DFT results

As measured, CoTiO3 (R-3) has an ordered moment of 3.08 μB (ilmenite, for Co, 1.5 K, neutron powder diffraction). revTPSS gives CoTiO3 in R-3 a Co spin magnetic moment ms of 2.46 μ_B.
When Fe2MnO4 (Fd-3m) is measured, the formation enthalpy is -1226 kJ/mol (cubic, 298 K). DFT (r2SCAN) gives spinel Fe₂MnO₄ in Fd3̄m an enthalpy of formation of -1.80 eV per atom.
In the lab, AlCNb2 (P63/mmc) shows a = 3.103, c = 13.83 Å. hybrid DFT (HSE06) predicts that AlCNb₂ MAX phase has a lattice parameter a of 3.107 angstrom and a unit-cell parameter c of 13.821 angstrom.
HSEsol gives B₆Na₃O₁₃V in P2₁2₁2₁ an enthalpy of formation of -2.52 eV per atom.